DFT results

According to HSE06, As2Ga4NSb in I-42m (at 1.5 GPa) has a calculated VBM–CBM gap of 1.12 eV.
According to PBEsol, MgScAuCu in F-43m has a calculated VBM–CBM gap of 0.00 eV.
At the HSE06 level, CaGeMgSi2 in Pm shows a calculated VBM–CBM gap of 0.00 eV.
At the AM05 level, strontium orthostannate (Sr2SnO4) in P2_1/m shows a calculated VBM–CBM gap of 2.45 eV. Measurements on Sr2SnO4 (Cmce) find an optical gap of 4.6 eV (roughly, at an unstated temperature, by optical absorption).
At the vdW-DF3-opt1 level, Pt2PdSi in Fmmm shows a calculated VBM–CBM gap of 0.00 eV.
At the HSE12s level, MgN4NiTh2 in Pmm2 (remark: doubtful) shows a calculated VBM–CBM gap of 1.71 eV.
At the PBEsol level, CrFeV4 in P4/mmm ((001)-plane biaxial strain: +2%) shows a calculated VBM–CBM gap of 0.00 eV.
At the HISS level, HgK2Se4Si in I-42m shows a calculated VBM–CBM gap of 3.19 eV.